{"formula": "CsLa2CuTeS3", "sg": "Cmcm", "xc": "r2SCAN+rVV10", "m*_DOS (electrons) [mₑ]": 0.70, "effective density of states at the conduction band edge at 300 K [cm⁻³]": 1.5e+19, "energy separation between the two lowest conduction bands [eV]": 0.02, "mh [mₑ]": 3.4, "hole density-of-states effective mass [mₑ]": 5.6, "Nv at 300 K [cm⁻³]": 3.4e+20}
{"formula": "C16H28Cl2Pt", "sg": "P-1", "xc": "r2SCAN+rVV10", "atomic volume [Å3/atom]": 8.2, "expt.": "volume = 8.94 Å³/atom (293 K, diffraction)"}
{"formula": "WMoSe4", "sg": "P-6m2", "xc": "r2SCAN+rVV10", "11 component of the elastic stiffness tensor in Voigt notation [GPa]": 193, "12 component of the elastic stiffness tensor in Voigt notation [GPa]": 45.9, "13 component of the elastic stiffness tensor in Voigt notation [GPa]": 13.7, "33 component of the elastic stiffness tensor in Voigt notation [GPa]": 43.5, "44 component of the elastic stiffness tensor in Voigt notation [GPa]": 14.0}
{"formula": "GdMoO4F", "sg": "P21/c", "xc": "DFT (r2SCAN)", "n(O 2p) per atom summed over filled states": 4.7, "VBM-referenced center of mass of the occupied O 2p partial DOS [eV]": -1.85, "n(F 2p) per atom summed over filled states": 5.6, "VBM-referenced center of mass of the occupied F 2p partial DOS [eV]": -2.26}
{"formula": "BaPt2InGa", "sg": "P4/nmm", "xc": "DFT (r2SCAN)", "N_5d(EF) of Ba in states/(eV·Ba atom)": 0.43, "N_5d(EF) of Pt in states/(eV·Pt atom)": 0.30, "N_5s(EF) of In in states/(eV·In atom)": 0.083, "N_5p(EF) of In in states/(eV·In atom)": 0.66, "N_4s(EF) of Ga in states/(eV·Ga atom)": 0.11, "N_4p(EF) of Ga in states/(eV·Ga atom)": 0.34}
{"formula": "C20H34N6NiO4", "sg": "P-1", "xc": "r2SCAN+rVV10", "linear pressure coefficient of Eg [meV/GPa]": -140, "calculated dE_g/d ln V [eV]": 2.01, "calculated logarithmic volume derivative of the minimum direct bandgap [eV]": 1.94, "bulk modulus −V(∂P/∂V) [GPa]": 14.4}
{"formula": "CsLiPuO3", "sg": "P21/m", "xc": "DFT (r2SCAN)", "magnetic moment at the Pu site [μ_B]": 3.49}
{"formula": "Y3GaS2", "sg": "Immm", "xc": "hybrid DFT (HSE06)", "calculated band gap [eV]": 0.00}
{"formula": "Y3BiO6", "sg": "R-3", "xc": "r2SCAN+SOC", "r2SCAN+SOC band gap [eV]": 2.73}
{"formula": "ordered NbW1.5Mo0.5", "sg": "Cmmm", "xc": "DFT (r2SCAN)", "mean net atomic charge of Nb from Bader analysis [e]": 0.71, "mean net atomic charge of W from Bader analysis [e]": -0.48, "mean net atomic charge of Mo from Bader analysis [e]": 0.03}
{"formula": "Ni4Ir3", "sg": "I4/mmm", "xc": "DFT (r2SCAN)", "largest local spin moment inside an integration sphere [μ_B]": 0.87}
{"formula": "Ti3ON3", "sg": "I-43m", "xc": "DFT (r2SCAN)", "11 component of the elastic stiffness tensor in Voigt notation [GPa]": 322, "12 component of the elastic stiffness tensor in Voigt notation [GPa]": 102, "44 component of the elastic stiffness tensor in Voigt notation [GPa]": 138}
{"formula": "La3PdGe3", "sg": "C2/m", "xc": "DFT (r2SCAN)", "density of states at the Fermi energy [per eV per atom]": 0.31}
{"formula": "C8H15ClN4O3", "sg": "P-1", "xc": "r2SCAN+rVV10", "m*_DOS (electrons) [mₑ]": 8.0, "effective density of states at the conduction band edge at 300 K [cm⁻³]": 5.7e+20, "energy separation between the two lowest conduction bands [eV]": 0.05, "mh [mₑ]": 10, "hole density-of-states effective mass [mₑ]": 8.2, "Nv at 300 K [cm⁻³]": 5.9e+20}
{"formula": "C4H20B6N2O14", "sg": "P-1", "xc": "r2SCAN+rVV10", "nearest-neighbour H–O distance [Å]": 0.97, "nearest-neighbour H–N distance [Å]": 1.05, "nearest-neighbour C–H distance [Å]": 1.09, "nearest-neighbour B–O distance [Å]": 1.34}
{"formula": "LaAg2SnGe", "sg": "I4mm", "xc": "DFT (r2SCAN)", "volume-normalized absorption cross section of a small nanosphere in water (400–700 nm) [μm²/μm³]": 15, "volume-normalized absorption cross section of a small nanosphere in water (700–1350 nm) [μm²/μm³]": 6.9}
{"formula": "Cs2TiI6 (cesium titanium(IV) iodide)", "sg": "Fm-3m", "xc": "r2SCAN+rVV10", "nearest-neighbour Ti–I distance [Å]": 2.76, "nearest-neighbour Cs–I distance [Å]": 4.04}
{"formula": "BaZn2F6", "sg": "P-31m", "xc": "DFT (r2SCAN)", "heat of formation [eV per atom]": -3.12}
{"formula": "Tl-1212 TlSr2YCu2O7", "xc": "r2SCAN+U", "nearest-neighbour Cu–O distance [Å]": 1.91, "nearest-neighbour Tl–O distance [Å]": 2.07, "nearest-neighbour Y–O distance [Å]": 2.39, "nearest-neighbour Sr–O distance [Å]": 2.49}
{"formula": "LaNiRhB2C", "sg": "I-4m2", "xc": "DFT (r2SCAN)", "⟨V_Bader⟩(La) [Å^3]": 18.4, "⟨V_Bader⟩(Ni) [Å^3]": 12.2, "⟨V_Bader⟩(Rh) [Å^3]": 16.6, "⟨V_Bader⟩(B) [Å^3]": 6.2, "⟨V_Bader⟩(C) [Å^3]": 14.2}
{"formula": "CaMg4Si2", "sg": "P4_2/mnm", "xc": "DFT (r2SCAN)", "K0 [GPa]": 53}
{"formula": "CuBeAsO4", "sg": "I-4", "xc": "DFT (r2SCAN)", "n(O 2p) per atom summed over filled states": 4.8, "VBM-referenced center of mass of the occupied O 2p partial DOS [eV]": -5.93}
{"formula": "Zn7Ga", "sg": "Fm-3m", "xc": "DFT (r2SCAN)", "density of states at the Fermi energy [per eV per atom]": 0.31}
{"formula": "CsLiSnO3", "sg": "P21/m", "xc": "DFT (r2SCAN)", "effective electron mass in the b direction [mₑ]": 0.36, "me* at 3° from the (100) plane normal [mₑ]": 0.43, "electron effective mass along a direction 3° from [001] [mₑ]": 0.54}